First-principles data

* α-GeSe (space group Pnma): hybrid DFT (HSE06) calculated bandgap 1.36 eV; vs observed: band gap = 1.2 eV (optical)